Computed values

According to PET-OMat-S (machine-learned potential), CsCl-type RuSi [Pm-3m] (+1% biaxial strain in the (001) plane) (remark: without LO-TO splitting) has a highest zone-center phonon frequency of 218 cm⁻¹.

According to DFT (PBE), V₆Cu₂CO [P4/mmm] (+1.5% (001) biaxial strain) has a strain normal to the (001) plane of -1.126 %.

According to DFT (PBEsol), a sheet of BiSb3Se6 has an electron affinity of 4.98 eV.

At the r2SCAN meta-GGA level, SnHgS₂ [P-4m2] (remark: doubtful: the gap is so narrow that the bands may be crossed or inverted) shows a calculated smallest direct gap of 0.813 eV.

At the PBE+D3(BJ) level, SnVS₂Se₂ [P-3m1] shows a density of 5.163 g/cm³, a mean distance to the nearest neighbour of 2.536 Å, a lattice constant a of 3.535 Å, a lattice constant c of 11.64 Å and a mean distance from the V site to its 6 nearest neighbours of 2.522 Å.

According to DFT (PBE), Sn₃PO₄F₃ [R3] (+1.6% uniaxial deformation along [1-100]) (remark: doubtful) has a hole mass (harmonic mean over directions) of 4.021 m_e.

At the PET-OMat-S (machine-learned potential) level, FePd₆Ag [P4/mmm] shows a formation energy of -0.08 eV per atom.

According to r2SCAN meta-GGA, HfVNb2N4 [P2/m] (-0.8% biaxial strain in the (100) plane) has a density of states within about 0.2 eV of the Fermi level of 0.564 states/eV per atom, an energy relative to the unstrained cell of 1.954 meV/atom and a mean in-plane stress, positive in tension of -3.439 GPa.

At the MACE-MPA-0 (machine-learned potential) level, ordered Si₀.₂₅Ge₀.₇₅O₂ [Immm] (-1.5% (001) biaxial strain) shows a volume of 9.0 Å³ per atom.

At the PET-OMat-S (machine-learned potential) level, Co2Ag3Cu [P2/m] (+2.25% shear strain between [100] and [010]) shows an energy relative to the unstrained cell of 0.915 meV/atom and a shear stress of 0.878 GPa.

At the PET-OMAD-S (machine-learned potential) level, YSc₂AlN₄ [P2/m] shows a shear modulus (Hill average) of 128.0 GPa, a Young's modulus (Hill average) of 314.0 GPa, a Poisson's ratio (Hill average) of 0.227, a longitudinal speed of sound in a polycrystal of 8.701 km/s, a transverse speed of sound in a polycrystal of 5.174 km/s and an elastic Debye temperature of 758.5 K.

At the optB88-vdW level, PdNiSi [P3m1] (+0.5% uniaxial deformation along [1-100]) (remark: doubtful: it relaxed to a cell whose proportions differ from the given one's by over 8%) shows a volume of 13.6 Å³ per atom.

At the PET-OMat-S (machine-learned potential) level, CoAg [P6₃/mmc] shows a formation energy of 0.44 eV per atom.

According to WC, IrAu [Pm-3m] has a net magnetic moment of 0.00 μB per atom.

At the PET-MAD-S 1.6 (machine-learned potential) level, HfTaAl2 [P3m1] shows a lowest optical phonon at the zone centre (negative if imaginary) of 14.69 cm⁻¹.

At the r2SCAN meta-GGA level, Sr₂HfNbO₆ [I4/m] (-1.5% (100) biaxial strain) shows a density of states within about 0.2 eV of the Fermi level of 0.246 states/eV per atom, an energy relative to the unstrained cell of 6.732 meV/atom and a mean in-plane stress, positive in tension of -5.335 GPa.

According to DFT (PBE), cubic SrHfO3 [Pm-3m] (remark: doubtful) has a lowest optical phonon at the zone centre (negative if imaginary) of -31.40 cm⁻¹.

As measured, PtFe (P4/mmm) has a volume of 13.80 Å³/atom (diffraction). At the EAM (force field) level, PtFe [R-3m] shows a volume of 12.6 Å³ per atom.

According to PET-MAD-S 1.6 (machine-learned potential), Cd₂Au [I4/mcm] (remark: without LO-TO splitting) has a highest zone-center phonon frequency of 194 cm⁻¹.

According to BLYP, SnGeSi₂O₈ [Imm2] (+2% (010) biaxial strain, out-of-plane dimension fixed) has a calculated band gap of 1.92 eV.

According to vdW-DF-cx, LiAlSbNbO₆ [Pm] has a formation energy of -2.49 eV per atom.

At the PET-MAD-S 1.6 (machine-learned potential) level, Zr₂MoN₃ [P-3m1] shows a shear modulus (Hill average) of 87.23 GPa, a Young's modulus (Hill average) of 233.1 GPa, an elastic constant C11 of 339.6 GPa, an elastic constant C12 of 188.3 GPa, an elastic constant C13 of 174.0 GPa and an elastic constant C33 of 380.9 GPa.

At the HSE06@PBE level, Li₄GeCO₆ [C2] (P = 16 GPa) shows a calculated band gap of 6.57 eV.

According to PET-MAD-S 1.6 (machine-learned potential), ScInAl2N4 [P1] (P1 order with 67% unlike pairs) has a volume of 12.4 Å³ per atom.

According to PET-OMat-S (machine-learned potential), TlAl₂CAs [P4mm] (+3% (001) biaxial strain) has an energy relative to the unstrained cell of 15.18 meV/atom and a mean in-plane stress, positive in tension of 3.752 GPa.

At the DFT-LDA level, SnO₂ [I4₁/amd] (lattice fixed to that of TiO₂) shows a mean distance to the nearest neighbour of 1.906 Å and a mean distance from the Sn site to its 6 nearest neighbours of 1.940 Å.

According to DFT (PBEsol), ZrFeH2 [Cmmm] has a density of 7.234 g/cm³, a mean distance to the nearest neighbour of 1.914 Å, a lattice constant a of 6.354 Å, a lattice constant b of 7.285 Å, a lattice constant c of 2.957 Å and a mean distance from the Zr site to its 7 nearest neighbours of 2.161 Å.

In experiments on GaAs (F-43m), the volume is 22.59 Å³/atom (diffraction). At the PBE+D3(BJ) level, wurtzite GaAs [P63mc] shows a volume of 23.2 Å³ per atom.

At the BLYP level, L11 PtCu (+2% (0001) biaxial strain, out-of-plane dimension fixed) shows a density of states within about 0.2 eV of the Fermi level of 0.496 states/eV per atom, a mean Fermi velocity of 6.521 10⁵ m/s and a mean in-plane stress, positive in tension of 6.378 GPa.

According to rev-vdW-DF2, AlB₂N₃ [Cm] has a mean electron effective mass of 0.96 electron masses.

According to DFT (PBE), HfSi3C2Ge2 [P3m1] (remark: doubtful: it includes the strain energy of another functional's geometry) has a formation energy of 0.10 eV per atom.

According to RPBE, AgNiCu₂ [P4mm] (remark: doubtful) has a density of states within about 0.2 eV of the Fermi level of 0.519 states/eV per atom.